When AuCdCuZn (space group F-43m) is calculated with PBEsol, the volume is 15.3 Å^3/atom. When GeTa2 (space group I4/mcm) is calculated with HSE06, the electronic density of states near the Fermi level (within about 0.2 eV) is 0.434 states/eV per atom. We ran PBEsol on Ag2GeMgS4 (space group I-42m) and found that its lowest zone-centre optic mode frequency (negative when imaginary) is 48.83 cm⁻¹. Measurements on Cu2NiO2Se2Sr2 (I4/mmm) find a = 4.026, c = 18.406 Å (tetragonal Sr2Mn3Sb2O2 type, 300 K, combined synchrotron X-ray and neutron powder diffraction). We ran r2SCAN on Cu2NiO2Se2Sr2 (space group I4/mmm) and found that its volumetric mass density is 6.104 g/cc, its mean distance to the closest neighbouring atom is 2.331 Å, its unit cell dimension a is 3.922 Å, its c-axis lattice parameter is 19.49 Å and its mean distance between the nickel site and the 4 closest atoms is 1.961 Å. When N4SiSnZn2 (space group I-4) (-2% biaxial strain in the (001) plane) is calculated with r2SCAN, the unit cell dimension a is 4.497 Å, the c-axis lattice parameter is 9.135 Å, the volumetric mass density is 5.997 g/cc, the mean distance to the closest neighbouring atom is 1.857 Å, the distance from silicon to the closest atom in its first coordination shell is 1.750 Å and the first-shell Si bond distance (max.) is 1.750 Å. We ran PBEsol on Ti3Y (space group Cmcm) (on the lattice of ScTi3) and found that its electronic density of states near the Fermi level (within about 0.2 eV) is 0.927 states/eV per atom. When CsRbKIrBr6 (space group F-43m) is calculated with LAK, the ΔEf is -1.53 eV atom⁻¹. We ran TASK on AsCaMg2P (space group P3m1) and found that its me* is 0.44 m_e. When N4Nb2TaZr (space group P4mm) is calculated with PET-OMat-S (machine-learned potential), the lowest zone-centre optic mode frequency (negative when imaginary) is 64.72 cm⁻¹. We ran r2SCAN on RhNiSi2 (space group P4mm) and found that its ΔEf is -0.57 eV atom⁻¹. We ran r2SCAN on Mg2ZrO4 (space group C2/m) and found that its volume is 12.9 Å^3/atom. We ran PBE0 on CsGeIO6 (space group P312) and found that its calculated lowest direct band-gap energy E_dir is 5.609 eV. When TiSi3C4 (space group P-4m2) is calculated with HSE06, the calculated lowest direct band-gap energy E_dir is 2.240 eV. When AgAs2Ba2Cu (space group P-6m2) is calculated with rSCAN (remark: doubtful: the gap is so narrow that the bands may be crossed or inverted), the calculated band-gap energy is 0.09 eV. We ran SOGGA on Rh3Sn2Sr (space group P6mm) (on the lattice of CaRh3Sn2) and found that its electronic density of states near the Fermi level (within about 0.2 eV) is 0.551 states/eV per atom. We ran r2SCAN on Ag3BiSe4 (space group C2/m) and found that its unit cell dimension a is 11.03 Å, its b is 8.062 Å, its c-axis lattice parameter is 4.186 Å, its volumetric mass density is 7.568 g/cc, its mean distance to the closest neighbouring atom is 2.683 Å and its conventional unit-cell parameter β is 90.54 °. We ran rev-vdW-DF2 on In2Al2AsSb3 (space group P-4m2) and found that its volume is 31.6 Å^3/atom. When Mg2Zn3SSe4 (space group R3m) is calculated with vdW-DF2, the calculated lowest direct band-gap energy E_dir is 1.778 eV. We ran PBEsol on MgO2Zn (space group P4/nmm) (+1.5% uniaxial strain along [100]) (remark: without LO-TO splitting) and found that its top zone-centre optical mode is 570 cm⁻¹. When BiFe2O8Sb (space group Immm) (+0.8% uniaxial strain along [100]) is calculated with LDA, the electronic density of states near the Fermi level (within about 0.4 eV) is 0.426 states/eV per atom and the max. atomic spin moment ms is 3.669 μ_B. We ran r2SCAN on ZrIrSi (space group Pnma) and found that its volume is 16.1 Å^3/atom. We ran r2SCAN on GaMoZn2 (space group P4/mmm) and found that its basal-plane ρλ is 10.46 10⁻¹⁶ Ω m² and its (ρλ)_c is 20.76 10⁻¹⁶ Ω m². We ran HSE06 on Ag2Al2Se3Te (space group C2) (-3% biaxial strain in the (001) plane, other dimensions held) and found that its calculated band-gap energy is 2.40 eV. We ran HSE06 on AsLi2Rb (space group R-3m) and found that its calculated lowest direct band-gap energy E_dir is 1.062 eV and its harmonic average of the effective mass of holes over crystal directions is 0.387 m_e. When Rb2AsCl5 (space group I4mm) is calculated with PET-MAD-S 1.6 (machine-learned potential), the ΔEf is -1.58 eV atom⁻¹. We ran DD-PBE0 on HgMoO4 (space group C2/c) and found that its calculated band-gap energy is 3.90 eV. We ran optB86b-vdW on F6HgLi2Mg (space group R3) (remark: doubtful) and found that its harmonic average of the effective mass of holes over crystal directions is 3.590 m_e. Experimentally, unstrained Fe3Pt (Pm-3m) has a volume of 14.49 Å³/atom (diffraction). We ran MEAM (force field) on L12-ordered Fe3Pt (+1.2% biaxial strain in the (110) plane) and found that its volume is 12.8 Å^3/atom. We ran r2SCAN on Hg2MgS5SeZn3 (space group Cm) and found that its average bond length from Zn to its 4 closest atoms is 2.365 Å and its average bond length from Hg to its 4 closest atoms is 2.570 Å. When β-lead(IV) oxide (+1.5% uniaxial strain along [100], other dimensions held) is calculated with SOGGA, the lowest zone-centre optic mode frequency (negative when imaginary) is 26.51 cm⁻¹. When Pd4Pt4Zr (space group Cm) is calculated with AM05 (remark: doubtful: it includes the strain energy of another functional's geometry), the ΔEf is -0.48 eV atom⁻¹. When AsIrTe (space group Pmn21) (+2% biaxial strain in the (100) plane) is calculated with r2SCAN, the lowest zone-centre optic mode frequency (negative when imaginary) is 97.39 cm⁻¹.